Computed values

Formula  Symmetry  System  experimental value  Functional  Remark  Computed E_gap [eV]
Al2Ru  Fm-3m  (110) surface, 8.2 Å film  bulk Al2Ru (Fddd): band gap = 0.3 eV (polycrystal, 95% dense, Arrhenius fit of resistivity above 500 K)  DFT (PBEsol)  -  0.00
ordered Cd0.5Hg0.5Te (100)  Pmn2_1  6.9 Å thick film  -  HSEsol  -  2.11
Bi2Sb2Se3Te3  Cm  -  -  DFT-LDA  -  0.21
CuI  P3m1  freestanding sheet, 3 ML  bulk CuI (sphalerite, F-43m): band gap = 2.95 eV (298 K, direct)  PBE+D3(BJ)  -  1.73
GeSi4C  Imm2  (010) surface, 7.2 Å film  -  DFT (PBEsol)  -  0.00
AlGa5P6  Cm  -  -  DFT (PBE)  -  1.63
Ni2PdPtSi2Ge2  Pm  -  -  DFT-LDA  -  0.00
YLaO3 (010)  C2/m  5.7 Å thick film  -  HSE06@PBE  -  3.79
InS  P63/mmc  sheet, 2 layers  bulk InS (β, orthorhombic, Pnnm): band gap = 2.07 eV (indirect)  DFT-LDA  -  1.19
Sb4SeTe5  P2/m  -  -  RPBE+D3  doubtful: the gap is so narrow that the bands may be crossed or inverted  0.13
InBNP (11-20)  P3m1  6.8 Å thick film  -  HSE03  -  1.02
ordered Hf0.5Ti0.5Si2  F222  -  -  AM05  -  0.00
Bi2S3  R-3m  sheet, 2 layers  bulk Bi2S3 (Pnma): band gap = 1.3 eV (direct)  HSE06@PBE  -  1.42
ordered Ta0.5Nb0.5Sb (010)  Imm2  11.1 Å thick film  -  DFT (PBE)  -  0.00
ZrSnF6  P2/c  -  -  PBE0@PBE  -  6.01
chalcopyrite GaCuSe2 (110)  -  6.0 Å thick film  bulk GaCuSe2 (I-42d): band gap = 1.68 eV (bulk)  HSE06+D3(BJ)  -  1.61
BC2N  Pmm2  -  BC2N (phase not stated): band gap = 2.1 eV (indirect, high-resolution EELS)  HSE03  -  2.56
Sn2Ge6Se7S  Cm  -  -  PBE0@PBE  -  1.64
WTa3N4 (100)  Imm2  5.8 Å thick film  -  r2SCAN meta-GGA  -  0.00
ordered Al0.25Ga0.75N  P3m1  -  Al0.25Ga0.75N (alloy, P63mc): band gap = 3.95 eV (film, 106 nm, 300 K, spectroscopic ellipsometry)  DFT (PBEsol)  -  2.31
SnSi2N4 (010)  P2_1/m  6.1 Å thick film  -  HSE06@PBE  -  1.82
ZnSnMg2O4  Cmmm  -  -  r2SCAN meta-GGA  -  0.22
ordered Hf0.5Ti0.5C (010)  Pmmn  6.8 Å thick film  -  DFT (PBE)  -  0.00
In2CuAgS4 (100)  I-4  11.2 Å thick film  -  r2SCAN meta-GGA  -  1.23
wurtzite AlAs  P63mc  (11-20) surface, 6.0 Å film  bulk AlAs (F-43m): band gap = 2.16 eV (298 K)  PBE0@PBE  -  2.29
ordered Sn0.25Si0.25Ge0.5  P-4m2  -  -  PW91  -  0.00
chalcopyrite InCuSe2  -  -  band gap = 1.04 eV (chalcopyrite)  HSE06+D3(BJ)-ATM  -  0.62
AlInCTe (11-20)  R3m  3.6 Å thick film  -  DFT (PBEsol)  -  0.93
ZrTiNTe2  R3m  freestanding sheet, 3 ML  -  DFT-LDA  -  0.00
GeSiC (010)  Imm2  6.8 Å thick film  -  rVV10  -  0.00
Na3AsS4 (001)  P-42_1c  7.2 Å thick film  -  DFT (PBE)  -  2.17
ordered PbTe0.75S0.25  Pm-3m  -  -  rev-vdW-DF2  -  0.00